Computed values

At the DFT-PBE level, a sheet of WMoTe4 (+2.4% biaxial strain in its plane) shows a valence band maximum below the vacuum level of 4.90 eV.

According to DFT-PBEsol, monoclinic Y2SiGeO7 (Cm) (uniaxial [010] strain of -1%) has a volume of 13.4 Å³/atom.

According to WC, orthorhombic Ti2CdPb (Pmmm) (biaxially strained by +1.5% in the (001) plane, cell otherwise fixed) (remark: without LO-TO splitting) has a highest phonon wavenumber at q = 0 (without LO–TO splitting) of 216 cm-1.

At the DFT-r2SCAN level, cubic AgVO3 (silver metavanadate) (Fd-3m) (in the AgSbO3 lattice) shows a Voigt–Reuss–Hill shear modulus of 18.42 GPa, a VRH Young's modulus of 51.81 GPa, a C11 of 108.9 GPa, a C12 of 83.31 GPa and a C44 of 23.53 GPa.

Measurements on HgS (F-43m) find an optical gap of 0.54 eV (film, absorption edge from transmission and reflection). At the PBE0 level, β-HgS (F-43m) shows a calculated VBM–CBM gap of 0.55 eV.

At the DFT-PBE level, MgZn3S4 (Pmm2) shows a volume of 20.9 Å³/atom.

At the DFT-PBEsol level, cubic LuBiAl2O6 (Fm-3m) shows a calculated direct band gap of 2.478 eV.

In experiments on La (Im-3m), the C44 is 10 GPa (bcc, bcc phase, stabilised by temperature). According to WC, body-centered cubic lanthanum (remark: doubtful: the cell is unstable against strain in DFT) has a C11 of 1.43 GPa, a C12 of 47.22 GPa and a C44 of 14.40 GPa.

According to DFT-PBE, cubic Cs3LuBr6 (Fm-3m) (1.5 GPa) has a calculated direct band gap of 4.293 eV.

Measurements on SnSe (Fm-3m) find a volume of 27.27 Å³/atom (diffraction). At the CHGNet 0.3.0 (machine-learned potential) level, rock salt tin selenide (Fm-3m) shows a volume of 27.8 Å³/atom.

According to PBE+U, monoclinic BaV2O5 (C2) has a net spin moment of 0.00 μ_B/atom.

According to DFT-PBEsol, a two-dimensional structure of SnCdSe2 (in the SnGeSe2 lattice) (remark: doubtful) has a WF of 4.27 eV.

At the DFT-r2SCAN level, monoclinic PdP2 (palladium diphosphide) (C2/c) shows a volume of 16.8 Å³/atom.

At the PBE+D3(BJ) level, ZrTiSn2Te8 (P2/m) (+1.6% biaxial strain in the (100) plane) shows a calculated VBM–CBM gap of 0.00 eV.

Experiment gives Sn (I41/amd) a volume of 27.05 Å³/atom (diffraction). According to PET-MAD-S 1.6 (machine-learned potential), Sn (Fm-3m) has a volume of 27.2 Å³/atom.

According to rigid-ion Morse (force field), BaCaTi2O6 (Amm2) (remark: doubtful) has a volume of 12.1 Å³/atom.

At the DFT-HSE06 level, trigonal Al3PSb2 (P3m1) (in the Ga3PSb2 lattice) shows a calculated VBM–CBM gap of 1.03 eV.

According to MACE-MPA-0 (machine-learned potential), rhombohedral MnCoTi2O6 (R3) (remark: not the ground state) has a Voigt–Reuss–Hill shear modulus of 41.15 GPa, a VRH Young's modulus of 112.9 GPa, a C11 of 250.7 GPa, a C12 of 138.3 GPa, a C13 of 96.59 GPa and a C33 of 186.3 GPa.

According to DFT-PBE, rhombohedral ZnSiN2 (zinc silicon nitride) (R3m) (in the ZnGeN2 lattice) has a softest optical mode frequency at q = 0 (negative if unstable) of 170.9 cm-1.

At the PET-OMAD-S (machine-learned potential) level, ThCr2Si2-type LaPd2As2 (+2% biaxial strain parallel to (001)) shows a total energy per atom referenced to zero strain of 7.585 meV/atom and a ⟨σ∥⟩ (tension positive) of 3.117 GPa.

At the DFT-PBEsol level, WVSe4 (P21/c) (spins ferromagnetic) shows an E_f of -0.43 eV per atom.

According to SevenNet-0 (machine-learned potential), rutile chromium dioxide (P4_2/mnm) (uniaxial [001] strain of +1.5%) has a total energy per atom referenced to zero strain of 1.289 meV/atom and a uniaxial stress (+ tensile, − compressive) of 2.742 GPa.

At the DFT-PBEsol level, trigonal ordered Cd0.75Zn0.25Se (P3m1) (-2.25% biaxial strain parallel to (0001)) shows an a-axis lattice constant of 4.121 Å, a c-axis length of 14.16 Å, a ρ_calc of 5.728 g/cm3, a mean nearest-neighbour distance of 2.545 Å, a distance from zinc to the closest atom in its first coordination shell of 2.437 Å and a longest Zn–neighbour distance in the first coordination sphere of 2.493 Å.

According to DFT-PBEsol, trigonal VNbN2 (P3m1) (10 GPa) has a volume of 10.8 Å³/atom.